Calculated properties

DFT (LDA) gives Cu2HgSiTe4 (space group Aem2) an energy of formation of -0.05 eV per atom.

DFT (PBE) predicts that MgCd2ZnO4 (space group P3m1) has an elastic constant C13 of 79.95 GPa, an elastic constant C33 of 181.0 GPa and an elastic constant C44 of 23.29 GPa.

DFT (r2SCAN) gives defect chalcopyrite CdAl2S4 (space group I-4) (+2.4% biaxial strain in the (110) plane) a mean electron mass of 0.28 electron masses.

RPBE gives NiGe (space group Pmmn) a density of states within about 0.2 eV of the Fermi level of 0.332 states/eV per atom and a mean Fermi velocity of 5.625 10⁵ m/s.

DFT (PBEsol) predicts that SiC (space group Cm) has an energy of formation of 0.58 eV per atom. As measured, SiC (cubic, beta, F-43m) has a formation enthalpy of -65.3 kJ/mol (298.15 K).

DFT (PBE) predicts that a nanosheet of BiSbI6 has a lattice constant a of 7.746 Å, a mean distance to the nearest neighbour of 3.068 Å, a height between the outermost atoms of 3.611 Å, a shortest distance from I to its first shell of neighbours of 3.061 Å and a longest distance from I to its first shell of neighbours of 3.118 Å.

DFT (PBEsol) predicts that alpha-quartz BeF2 (space group P3121) ((0001)-plane biaxial strain: +0.75%) has a static permittivity of 3.5.

PW91 predicts that NaWO3 (space group Pm-3m) has a volume of 12.0 Å³ per atom. Experimentally, it has a volume of 11.41 Å³/atom (diffraction).